DFT results

At the r²SCAN+D3(BJ) level, wurtzite BN (under biaxial strain of +1% in the (11-20) plane, other dimensions fixed) shows a calculated E_g^dir of 8.865 eV. Experiment gives BN (hexagonal (layered), P63/mmc) a smallest direct gap of 6.42 eV (film, 300 K, photocurrent excitation spectroscopy).
According to optB88-vdW, HgMg3S2Te2 (space group P3m1) has an electron band mass of 0.12 mₑ.
At the DD-RSH-CAM level, PtTiSi (space group F-43m) ((001) plane strained biaxially by +0.5%) shows a calculated E_g^dir of 2.478 eV.
At the DFT (PBEsol) level, Cu2SiTe3 (space group Cmc2_1) (remark: doubtful) shows an average high-frequency dielectric constant of 15.30, an average lattice thermal conductivity at 300 K of 7.697 W m⁻¹ K⁻¹, an orientation-averaged phonon thermal conductivity at 300 K for isotopically pure material of 7.892 W m⁻¹ K⁻¹ and an isotropically averaged refractive index n(λ → ∞) of 3.911.
At the BEEF-vdW level, Bi3Sb2Se (space group P-3m1) shows a formation energy per atom of -0.03 eV atom⁻¹.
According to DFT-LDA, Sn2CGe (space group P3m1) has a cell volume per atom of 20.7 Å³/atom.
At the MACE-MPA-0 (machine-learned potential) level, HgLi2Te2 (space group I4/mmm) shows a cell volume per atom of 30.9 Å³/atom.
At the DFT-LDA level, Pt2Ti2GeC (space group R3m) shows an electron band mass of 0.57 mₑ.